Computed values

We ran PBEsol on ZrNbSi2 (space group Pmc21) and found that its DOS near E_F (about ±0.4 eV) is 0.469 states/eV per atom.
We ran PBEsol on m-Ni4B3 (-1% biaxial strain in the (001) plane) and found that its DOS near E_F (about ±0.4 eV) is 0.399 states/eV per atom.
When Ga3B3N4As2 (space group P3m1) (on the lattice of Ga3B3N4P2) is calculated with rev-vdW-DF2, the DOS near E_F (about ±0.4 eV) is 0.320 states/eV per atom.
We ran PBEsol on SrHfRu2Ge2 (space group Pmn21) (+1% uniaxial strain along [010]) and found that its DOS near E_F (about ±0.4 eV) is 0.602 states/eV per atom.
When PtCu (space group C2) is calculated with LDA (remark: doubtful), the DOS near E_F (about ±0.4 eV) is 0.704 states/eV per atom.
We ran LDA on LaCrGe3 (space group P63/mmc) (spins alternating (10-10) planes) and found that its DOS near E_F (about ±0.4 eV) is 0.476 states/eV per atom and its largest on-site spin moment is 1.330 μB. In experiments on LaCrGe3 (P63/mmc), the ordered moment is 1.22 μB (for Cr, by neutron diffraction).
We ran PBEsol on ordered Zr1.5Ti0.5N (space group Pm) (+2.4% biaxial strain in the (010) plane, other dimensions held) and found that its DOS near E_F (about ±0.4 eV) is 0.551 states/eV per atom, its energy difference ΔE with respect to the unstrained lattice is 22.11 meV atom⁻¹ and its average in-plane stress (tensile positive) is 9.534 GPa.
When Pb3C2Ge (space group P3m1) is calculated with r2SCAN, the DOS near E_F (about ±0.4 eV) is 0.217 states/eV per atom.